DFT results

According to r²SCAN, Y2Be2SiO7 [P-421m] has an average volume per atom of 10.5 Å3/atom. As measured, Y2Be2SiO7 (P-421m) has a volume of 10.50 Å³/atom (diffraction).
At the r²SCAN level, potassium metasilicate (K2SiO3) [Cmce] shows an average volume per atom of 15.7 Å3/atom. Experiment gives K2SiO3 (P21/c) a volume of 16.80 Å³/atom (diffraction).
According to r²SCAN, ZnAl intermetallic [R-3m] has an average volume per atom of 15.3 Å3/atom.
At the r2SCAN+rVV10 level, the strontium thorium antimonide SrTh5Sb3 [I4/mmm] shows an average volume per atom of 31.2 Å3/atom.
At the r2SCAN+rVV10 level, the barium oxide Ba4O3 [R-3m] shows an average volume per atom of 25.8 Å3/atom.
At the r2SCAN+rVV10 level, SrCaBi2 intermetallic [P-6m2] shows an average volume per atom of 36.7 Å3/atom.
According to r2SCAN+rVV10, LaIr3 intermetallic [P63/mmc] has an average volume per atom of 18.3 Å3/atom.
At the r2SCAN+rVV10 level, LiGeSi3As4 [C2/m] shows an average volume per atom of 22.8 Å3/atom.
At the r²SCAN level, tricalcium dinitride (Ca3N2) [R-3c] shows an average volume per atom of 18.1 Å3/atom.
According to r2SCAN+U, dimolybdenum trioxide (Mo2O3) [R-3c] has an average volume per atom of 12.0 Å3/atom.
At the r²SCAN level, Co7NiGe16 [Fm-3m] shows an average volume per atom of 14.7 Å3/atom.
At the r²SCAN level, G-phase V6Ni16Si7 shows an average volume per atom of 11.5 Å3/atom.